Calculated properties

hemimorphite (Zn4Si2O7(OH)2·H2O)
functional: r2SCAN+rVV10
magnetic moment: 0.00 μB/atom

Lu3CuO6 (space group P-1, no. 2), temperature: 300, mass of: Lu, mass: 69.7
functional: Boltzmann equation in r2SCAN+U, with Lu's mass set to 69.7
κC/(κP + κC) at T = 300 K (phonon BTE, r2SCAN+U, mass substitution on one element): 5.00 %
ratio of four-phonon to total scattering for heat-transporting modes at T = 300 K in an r2SCAN+U BTE calculation with the mass of one atomic species altered: 8.0 %
phonon MFP at 50% κL accumulation at 300 K from the r2SCAN+U BTE with the atomic mass of one element modified: 74.7 nm
κL along a at 300 K (r2SCAN+U BTE, one element's mass changed): 9.52 W/mK
b-axis lattice thermal conductivity κl at T = 300 K from Boltzmann transport theory in r2SCAN+U, with one element assigned a different mass: 9.09 W/mK
lattice thermal conductivity along the c axis at 300 K (BTE, r2SCAN+U, one element's mass altered): 7.41 W/mK

chromium antimonate(100) surface (space group I41md, no. 109)
functional: r²SCAN
E_vac − E_VBM: 6.52 eV

ordered AgGaSe1.5S0.5 (space group C2, no. 5)
functional: r²SCAN
formation energy from the elements: -0.56 eV/atom

Ta4AlC3 MAX phase
functional: r²SCAN
cell volume per atom: 12.8 Å3/atom
experimental value: volume = 12.64 Å³/atom (293 K, diffraction)

dysprosium indate (space group Pnma, no. 62)
functional: HSE
remark: 4f levels left out
theoretical VBM–CBM gap: 4.30 eV

Sr2Hf3O8 (space group C2/m, no. 12)
functional: Meep, on r2SCAN with the gap of HSE06
metalens zone efficiency at 365 nm: 46.9 %

GeNb2O6 (space group C2/c)
functional: HSE06, on the structure from r2SCAN
HSE06 electronic dielectric constant: 5.51

fcc samarium
functional: r²SCAN
remark: 4f moments left out
magnetic moment: 0.00 μB/atom

RbCu2TaS4 (space group Ama2, no. 40)
functional: HSE
theoretical VBM–CBM gap: 3.17 eV

YZr2N3 (space group P-3m1, no. 164), spin-orbit: if heavy
functional: isotropic Eliashberg theory in r2SCAN
isotropic Eliashberg Tc (r2SCAN, SOC-corrected where applicable): 6.1 K

Y5Hf3N8 (space group R-3m, no. 166)
functional: r²SCAN
cell volume per atom: 13.3 Å3/atom

LiNd2OsO6 (space group P21/c)
functional: r²SCAN
formation energy from the elements: -2.67 eV/atom

SnVO4(021) surface (space group Cmmm, no. 65)
functional: r²SCAN
WF: 4.80 eV

ScZr3 (space group Pm-3m, no. 221)
functional: GGA-PBEsol
elastic shear modulus: 37 GPa
Young's modulus of elasticity: 97 GPa

LiIn2PS2 (space group I-4m2, no. 119)
functional: r2SCAN+rVV10
magnetic moment: 0.00 μB/atom

Cu2ZnSiTe2S2 (space group C2, no. 5)
functional: r2SCAN+rVV10
ρ: 5.15 g cm⁻³
signed distance to the hull of all other phases (positive above): 75 meV per atom
cohesive energy of the solid: 3.60 eV/atom

PbPdBr6 (space group C2/c, no. 15)
functional: r²SCAN
bulk elastic modulus: 15 GPa

Ti8C3N4 (space group C2/m, no. 12)
functional: linear response in r2SCAN
electron-phonon coupling constant λ: 0.28

HoTiFe8Co3(013) surface (space group Imm2, no. 44)
functional: r²SCAN
surface energy: 2.33 J m⁻²

Ba3Au4Sn4(112) surface (space group Immm, no. 71)
functional: GGA-PBEsol
remark: perhaps lowered by a distortion
surface energy: 0.65 J m⁻²

Ba5YO6 (space group C2/m, no. 12)
functional: r²SCAN
elastic shear modulus: 42 GPa
Young's modulus of elasticity: 107 GPa

WC-type ZrSe (space group P-6m2), (20-21) surface
functional: r²SCAN
surface energy: 1.53 J m⁻²

Ta2Ge (space group I4/mcm, no. 140)
functional: r2SCAN+rVV10
theoretical VBM–CBM gap: 0.00 eV
experimental value: Ta2Ge (phase not stated): band gap = 0 eV (a metal, no gap)

RhCuGa2 (space group Cmme)
functional: GGA-PBEsol
resistivity of a square wire of width 8 nm at 300 K: 62.6 uOhm cm

CuInSeS (space group Cc, no. 9)
functional: r²SCAN
theoretical VBM–CBM gap: 0.25 eV
experimental value: CuInSeS (alloy, I-42d): band gap = 1.2 eV

Zn3BeS4 (space group R3m, no. 160)
functional: Boltzmann equation in r2SCAN
fraction of the phonon thermal conductivity carried by interband tunneling at 300 K (r2SCAN BTE): 1.81 %
ratio of maximum to minimum directional lattice thermal conductivity at 300 K from the Boltzmann transport equation with the r2SCAN functional: 1.14
smallest principal value of the lattice thermal conductivity tensor at 300 K calculated with the r²SCAN functional: 16.9 W/mK
mean relative phonon linewidth at 300 K (BTE, r2SCAN): 1.16 %
Tr(κL)/3 at 300 K from DFT (r2SCAN) and the Boltzmann transport equation: 18.48 W/mK

Zr3GeO (space group Cmcm)
functional: phonons alone in r2SCAN, at 300 K
r2SCAN electron mean free path at 300 K, including any spin-orbit correction: 6.9 nm
ρph(300 K) from r2SCAN with any SOC correction: 41.74 uOhm cm

ZrNbO4F (space group P2221, no. 17)
functional: r²SCAN
electron effective mass m*: 1.78 m_e

BaCu2S2 (space group I41/amd, no. 141)
functional: HSE
largest principal value of the lattice thermal conductivity tensor at 300 K (HSE06, phonon BTE): 2.12 W/mK

Ru5Si3(201) surface (space group Pbam, no. 55)
functional: r²SCAN
WF: 4.89 eV

Ti4SiN2 (space group Cmcm, no. 63)
functional: r²SCAN
Drude plasma frequency calculated with r2SCAN: 3.04 eV
r2SCAN resistivity of a square wire of width 8 nm at 300 K: 37.1 uOhm cm
phonon-limited electrical resistivity at 77 K from the Ziman formula: 3.74 uOhm cm
Drude momentum relaxation time at T = 300 K calculated with r²SCAN: 11.2 fs
temperature coefficient of the phonon-limited resistivity at 300 K in r2SCAN: 0.433 % per K
ratio of the largest to the smallest principal resistivity calculated with r2SCAN: 3.40